Computed values

When NiO (R-3m) is calculated with DFT (PBEsol), the largest local magnetic moment (spin contribution) is 1.300 μ_B. Experimentally, NiO (R-3m) has an ordered moment of 2 μB (rhombohedral, for Ni, neutron diffraction).
We ran r²SCANh on MnMgTe2 (P-4m2) (+1.2% uniaxial strain along [001]) and found that its largest local magnetic moment (spin contribution) is 4.450 μ_B.
We ran PBE+U on NiCo2Cs3F9 (Cm) and found that its largest local magnetic moment (spin contribution) is 2.780 μ_B.
We ran PBE+U on rutile FeF2 (P42/mnm) and found that its largest local magnetic moment (spin contribution) is 3.606 μ_B. In experiments on it, the ordered moment is 4 μB (for Fe, 23 K).
We ran PBE+U on Mn2FeAs2O9 (I4cm) and found that its largest local magnetic moment (spin contribution) is 4.540 μ_B.
When Ru2MnO4 (I41/amd) is calculated with PBE+U, the largest local magnetic moment (spin contribution) is 4.560 μ_B.
When NiSc5N6 (P-3m1) is calculated with DFT (PBE), the largest local magnetic moment (spin contribution) is 0.625 μ_B.
We ran PBE+U on Al4CoGd (Pmma) and found that its largest local magnetic moment (spin contribution) is 6.930 μ_B.
We ran HSEsol on a sheet of VSe2 (+1% uniaxial strain along a shortest lattice vector) (remark: not the ground state; doubtful) and found that its largest local magnetic moment (spin contribution) is 1.481 μ_B.
When ferric vanadate (FeVO4) (Cmcm) is calculated with DFT (r2SCAN), the largest local magnetic moment (spin contribution) is 4.131 μ_B. In the lab, FeVO4 (P-1) shows an ordered moment of 4.51 μB (for Fe, the largest of three sites, along the ellipse's major axis, at 2 K, by neutron diffraction).
When CrRuSr3O7 (Amm2) is calculated with PBE+U, the largest local magnetic moment (spin contribution) is 2.840 μ_B.
When L12 trinickel silicide (on the lattice of Ni3Ge) is calculated with PW91, the largest local magnetic moment (spin contribution) is 0.000 μ_B, the ν_VRH is 0.278, the isotropic aggregate V_P is 5.974 km/s, the speed of sound (shear waves, polycrystal) is 3.312 km/s and the θ_D^el is 486.8 K.
We ran DFT (PBE) on Hf2TiVO8 (P-42m) (on the lattice of Hf2ZrTiO8) and found that its largest local magnetic moment (spin contribution) is 0.962 μ_B.
When NiNbAs (Pnma) is calculated with DFT (PBE), the largest local magnetic moment (spin contribution) is 0.000 μ_B.
We ran DFT (r2SCAN) on VKCsF5 (C2/m) and found that its largest local magnetic moment (spin contribution) is 1.850 μ_B.
We ran DFT (r2SCAN) on RuSc2LaO6 (R3) (+6.75% shear strain between [0001] and [1-100]) and found that its largest local magnetic moment (spin contribution) is 0.619 μ_B.
When AlMn2O3F (Pnma) is calculated with PBE+U, the largest local magnetic moment (spin contribution) is 4.650 μ_B.
We ran DFT (r2SCAN) on NiZn2O3 (Cm) (remark: not the ground state) and found that its largest local magnetic moment (spin contribution) is 1.646 μ_B.
When NiFeO2 (C2/m) (-1% uniaxial strain along [010]) is calculated with RPBE, the largest local magnetic moment (spin contribution) is 3.444 μ_B, the elastic strain energy is 0.251 meV/atom and the uniaxial stress (+ tensile, − compressive) is -1.647 GPa.
We ran PBEsol+U on Co7MgO8 (P3m1) (+0.75% uniaxial strain along [0001]) (remark: not the ground state) and found that its largest local magnetic moment (spin contribution) is 2.744 μ_B.
We ran PBE+U on AlCrZnO4 (Imma) and found that its largest local magnetic moment (spin contribution) is 2.940 μ_B.
We ran r²SCAN+rVV10 on PdCuNa4F8 (P-1) and found that its largest local magnetic moment (spin contribution) is 0.764 μ_B.
When manganese phosphorus trisulfide (MnPS3) (C2/m) is calculated with DFT-LDA, the largest local magnetic moment (spin contribution) is 3.994 μ_B. Measurements on it find an ordered moment of 4.43 μB (for Mn, by neutron diffraction).
When corundum vanadium(III) oxide (+2.4% uniaxial strain along [0001]) is calculated with DFT (PBEsol), the largest local magnetic moment (spin contribution) is 0.797 μ_B, the elastic strain energy is 4.733 meV/atom and the uniaxial stress (+ tensile, − compressive) is 6.858 GPa. Experiment gives unstrained V2O3 (R-3c) an ordered moment of 1.2 μB (for V).
When chromium sulfide bromide (CrSBr) (Pmmn) (at 2 GPa) is calculated with DFT-LDA, the largest local magnetic moment (spin contribution) is 2.650 μ_B. When CrSBr (Pmmn) is measured, the ordered moment is 3.09 μB (for Cr, at 1.8 K, by neutron diffraction, on a powder).
When NiK2F5 (C2/m) is calculated with PBE+U, the largest local magnetic moment (spin contribution) is 2.300 μ_B.
We ran PBEsol+U on Ni4MgSrO8 (I-4m2) (spins alternating (110) planes) and found that its largest local magnetic moment (spin contribution) is 0.875 μ_B.
We ran hybrid DFT (HSE06) on Al3CrO6 (R3) (at 3 GPa) and found that its largest local magnetic moment (spin contribution) is 2.868 μ_B.
When rutile-type manganese(II) fluoride is calculated with PBE+U (remark: not the ground state), the largest local magnetic moment (spin contribution) is 4.586 μ_B. In the lab, it shows an ordered moment of 5 μB (rutile, for Mn).
When MnS (I-4m2) (-0.75% biaxial strain in the (001) plane) is calculated with DFT (PBE), the largest local magnetic moment (spin contribution) is 4.009 μ_B, the elastic strain energy is 0.448 meV/atom and the average in-plane stress (tensile positive) is -0.432 GPa. When unstrained MnS (α, Fm-3m) is measured, the ordered moment is 5 μB (for Mn, low temperature, neutron diffraction).
We ran WC on LaGdO3 (P3m1) and found that its largest local magnetic moment (spin contribution) is 6.886 μ_B.
When NbTaFe2O8 (Imm2) is calculated with PBE+U (remark: not the ground state), the largest local magnetic moment (spin contribution) is 3.962 μ_B.